Simulation summary

Formula & Symmetry & Case & experiment & Functional & Result \\
\hline
FeSi2 & Cmce & -3% biaxial strain in the (010) plane & unstrained FeSi2 (Cmce): hole mass = 0.9 m_e (multi-band fit to Udono's measured conductivity) & mTASK & harmonic mean of the directional hole effective masses 0.298 m0 \\
Ta$_{3}$V$_{7}$FeAl & P3m1 & - & - & SOGGA & electronic density of states near the Fermi level (within about 0.4 eV) 0.989 states/eV per atom \\
NaP3O8 & C2/m & -3% uniaxial strain along [001] & - & QSGW & calculated energy gap 9.49 eV \\
Ge5SiC4 & Imm2 & at 9 GPa & - & r2SCAN & calculated energy gap 0.00 eV \\